DFT results

* CuCr2Se4 [Fd-3m]: r²SCAN magnetic moment 0.75 μ_B/atom [lab value: saturation moment per atom 0.68 μB (5 K, magnetometry)]
* PbGe<sub>2</sub>Br<sub>6</sub>, neutral V<sub>Br</sub> center (next to 3 Ge) in a sheet, supercell of 27 atoms: GGA-PBEsol thickness t measured between outermost atomic centres 3.509 angstrom, average outward displacement of the defect's nearest neighbors -0.165 angstrom, maximum change in position of a host atom 0.405 angstrom
* SnSi3C2Ge2 [Fmm2], neutral Si interstitial, 32-atom cell, from the pure elements: r2SCAN+SOC (remark: doubtful: it includes the strain energy of another functional's geometry) defect formation enthalpy ΔH<sub>f</sub> 2.16 eV
* rhombohedral CuCo [#166], (10-11) face, 8.5 Å slab: HISS magnetic moment 0.95 μ_B/atom